r²SCAN run on InAl2N3 (Imm2), -0.5% biaxial strain in the (010) plane finished: cell volume per atom = 12 Å^3/atom
Stillinger-Weber (force field) run on ordered Zn0.75Cd0.25S (P-43m, No. 215) finished: cell volume per atom = 21 Å^3/atom
GGA-PBEsol run on Au3Sr2Si (Pmm2, No. 25) finished: cell volume per atom = 24 Å^3/atom
r²SCAN run on Pt4Au (R-3m) finished: cell volume per atom = 16 Å^3/atom
rVV10 run on Nb2S (P4/nmm, No. 129), +2% uniaxial deformation along [110] finished: cell volume per atom = 18 Å^3/atom
r²SCAN run on BaCdO2 (R-3m) finished: cell volume per atom = 17 Å^3/atom; vs expt.: BaCdO2 (Pnma): volume 16.86 Å³/atom (diffraction)
GGA-PBEsol run on ordered Sn0.5Ge0.5 (Cm, No. 8) finished: cell volume per atom = 27 Å^3/atom
PET-OMAD-S+D3(BJ) (machine-learned potential) run on GaBAs2 (P-4m2, No. 115), at a pressure of 3 GPa finished: cell volume per atom = 17 Å^3/atom